Simulation summary

At the DFT code (PBEsol) level, SiO2: α-quartz with 1 O and 1 P added, and 1 Si removed, in charge state +1, structure 0089a8 shows a ΔE vs. initial structure of -0.22 eV.
According to RPBE harmonic vibrations, Rh3Ni/Ru(0001) at −1.7% strain, 230 °C has a ν(C–O) of atop CO of 2025 cm-1.
According to r2SCAN, BaNiAs [Pnma, No. 62] has a net spin moment of 0.00 μ_B/atom.
According to r2SCAN+rVV10, HfZr [Pmma, No. 51] has a mean atomic volume of 22.7 Å³ per atom.
At the r2SCAN level, AcAlO₃ [Pm3̄m, No. 221] shows a mean atomic volume of 11.5 Å³ per atom.
According to the learned potential PET-MAD (on structures that it relaxed and DFT didn't), pyrochlore lutetium digermanate (ion: Cu, by: interstitial) has a migration energy of interstitial copper from a machine-learned potential of 2.24 eV and a MLFF-predicted migration energy Em for 3D diffusion of Cu_i of 2.24 eV.
At the r2SCAN level, neodymium magnesium titanate (Nd₂MgTiO₆) [P2₁/c, No. 14] shows a rigidity modulus of 92 GPa and an elastic modulus of 234 GPa.
At the HSE06 level, Ag₂BrCl [R3̄m, No. 166] shows a computed energy band gap of 2.13 eV.
In the lab, LaCoO3 (R-3c) shows a band gap of 0.3 eV. According to r2SCAN+U, lanthanum cobaltate (LaCoO₃) [P2₁/m, No. 11] has a computed smallest valence-to-conduction band separation at the same k-point of 2.76 eV.
Measurements on PbTaSe2 (P-6m2) find a volume of 23.96 Å³/atom (diffraction). According to PBE, PbTaSe₂ [P6̄m2, No. 187] has a mean atomic volume of 24.9 Å³ per atom.
At the PBE level, the (11-20) surface of AcNi2 [P6/mmm] (no spin) shows a γ_surf of 1.14 J/m².
At the VASP (PBE, initial state) level, Cl–Si(NH)–O–Si–NH2 dimers at −1% strain shows a N 1s CLS of -0.31 eV and a ΔBE(Si 2p, left atom) of 1.10 eV.